BEEF-vdW run on CaCd2SSe2 [Imm2] finished: volume = 31 A^3/atom
rVV10 run on monoclinic BiAs7S12 [Pm] finished: calculated Eg = 0.9 eV
r2SCAN meta-GGA run on CoNi2Si3 [P4/mmm] finished: bulk modulus K = 218 GPa
GGA-PBEsol run on Mg2PbF6 [P-31m] finished: bulk modulus K = 72 GPa
GGA-PBEsol run on orthorhombic manganese tetraboride [Pnnm] finished: N(E) within ~0.2 eV of EF = 0.191 states/eV per atom, spin polarization near the Fermi level = -14.49 %, highest spin magnetic moment among all atomic sites = 0.536 μ_B
r2SCAN meta-GGA run on monoclinic Ag2HgGeSSe3 [Cm] finished: calculated minimum direct band gap = 0.202 eV
MACE-MPA-0 (machine-learned potential) run on tetragonal BaCu2SnGe [I4mm], under biaxial strain of +2.4% in the (001) plane finished: energy difference ΔE with respect to the unstrained lattice = 6.278 meV per atom, average in-plane stress (tensile positive) = 1.870 GPa
r2SCAN meta-GGA run on ZrPtAl [P-62m] (remark: doubtful: it relaxed to a cell whose proportions differ from the given one's by over 8%) finished: bulk modulus K = 166 GPa
CHGNet 0.3.0 (machine-learned potential) run on orthorhombic YZnGa [Imm2], -2% strain applied along the [001] axis finished: volume = 20 A^3/atom
HSE06 hybrid DFT run on rhombohedral PbHfS3 [R3m] finished: volume = 25 A^3/atom [lab value: PbHfS3 (Pnma): volume = 23.40 Å³/atom (diffraction)]
r2SCAN meta-GGA run on cubic LiVRuSi [F-43m], lattice parameters set to LiTaRuSi values finished: VRH shear modulus G = 75.11 GPa, isotropic Young's modulus in the Voigt–Reuss–Hill (VRH) scheme = 187.6 GPa, elastic modulus C11 = 189.3 GPa, elastic modulus C12 = 92.02 GPa, elastic modulus C44 = 100.5 GPa
DFT-LDA run on rhombohedral Pt3Ni5 [R3m], moments aligned ferromagnetically finished: total magnetic moment per atom = 0.5 μB/atom
SOGGA run on TaTiMn4B2 [Amm2], +2.4% uniaxial strain along [100] finished: N(E) within ~0.2 eV of EF = 0.869 states/eV per atom, spin polarization near the Fermi level = -16.59 %, highest spin magnetic moment among all atomic sites = 0.338 μ_B
HSE06 hybrid DFT run on monoclinic ordered Cs0.5Na0.5O [C2/c] finished: enthalpy of formation = -1.0 eV per atom
r2SCAN+rVV10 run on rhombohedral Bi3AsTe6 [R3m] finished: hole eff. mass (directional harmonic avg.) = 0.140 mₑ
DFT-LDA run on AlB2-type manganese diboride (remark: not the ground state) finished: total magnetic moment per atom = 0.5 μB/atom [lab value: saturation moment per atom = 0.0833 μB (AlB2 type, bulk magnetic measurements)]
v2-sregTM run on tetragonal Mg2Sn2STe3 [P4mm] (remark: doubtful) finished: extinction coefficient at 589 nm = 1.589
rVV10 run on monoclinic C4O6 [P21/c] finished: enthalpy of formation = -0.8 eV per atom
vdW-DF-C09 run on monoclinic IrNiCu3Al5 [Cm], +4.5% [100]/[010] shear strain finished: N(E) within ~0.2 eV of EF = 0.313 states/eV per atom
HSE06 hybrid DFT run on Pt3Ir2PdNi6 [Pmm2] (remark: doubtful: the cell isn't fully relaxed) finished: N(E) within ~0.4 eV of EF = 0.486 states/eV per atom, spin polarization near the Fermi level = -28.25 %, highest spin magnetic moment among all atomic sites = 1.318 μ_B
rVV10 run on monoclinic C10H4P2S2 [P21/c] finished: calculated minimum direct band gap = 1.378 eV
HSE06 hybrid DFT run on tetragonal Re4FeAl5 [P4/mmm] finished: calculated Eg = 0.0 eV
r2SCAN+D3(BJ) run on CS2 [R-3c] finished: hole eff. mass (directional harmonic avg.) = 1.983 mₑ
GGA-PBEsol run on monoclinic InSbF6 [C2/m], +3% strain applied along the [100] axis (remark: doubtful) finished: average electron effective mass = 0.53 mₑ